{"formula": "Sr₄MgS₅", "sg": "I4/mmm, #139", "xc": "DD-r²SCANH", "theoretical smallest direct gap [eV]": 3.916}
{"formula": "Zn₂SnSe₄", "sg": "I4̄, #82", "xc": "GW (G0W0@HSE06)", "theoretical smallest direct gap [eV]": 2.213}
{"formula": "RbZn4As3", "sg": "P4/mmm", "case": "+1% biaxial strain in the (001) plane, other dimensions held", "xc": "HSE06", "theoretical smallest direct gap [eV]": 0.531, "experimental value": "unstrained RbZn4As3 (P4/mmm): band gap 0.58 eV (polycrystal, Arrhenius fit of intrinsic resistivity above 595 K)"}
{"formula": "ordered Mo₀.₇₅W₀.₂₅O₃", "sg": "Cm, #8", "case": "+1% biaxial strain in the (001) plane", "xc": "evGW@r²SCAN", "theoretical smallest direct gap [eV]": 3.912}
{"formula": "ordered Sr₀.₅Ca₀.₅SO₄", "sg": "R3̄, #148", "case": "+1.6% uniaxial strain along [0001]", "xc": "HSE12", "theoretical smallest direct gap [eV]": 8.554}
{"formula": "C19H14F6N2", "sg": "P-1", "case": "at 1.5 GPa", "xc": "DD-RSH-CAM", "theoretical smallest direct gap [eV]": 4.364}
{"formula": "C5H4N2O3S2", "sg": "P-1", "case": "at 1.5 GPa", "xc": "HSE12s", "theoretical smallest direct gap [eV]": 3.144}
{"formula": "Pb₇Se₃Te₄", "sg": "R3̄m, #166", "case": "R-3m order with 14% unlike pairs", "xc": "r²SCAN", "theoretical smallest direct gap [eV]": 0.698}
{"formula": "Cs3TcO4", "sg": "I-42m", "xc": "PBEsol+U", "theoretical smallest direct gap [eV]": 1.000}
{"formula": "NaInSe2", "sg": "I-42d", "xc": "r²SCAN", "theoretical smallest direct gap [eV]": 1.963}
{"formula": "ordered Sc₀.₆₂₅Ga₀.₃₇₅N", "sg": "Cmm2, #35", "xc": "DSH", "theoretical smallest direct gap [eV]": 2.400}
{"formula": "SrGe₃Te₄", "sg": "Pm, #6", "case": "on the lattice of BaGe3Te4", "xc": "GW (G0W0@r²SCAN)", "theoretical smallest direct gap [eV]": 1.013, "median optical transition energy E_med [eV]": 3.244}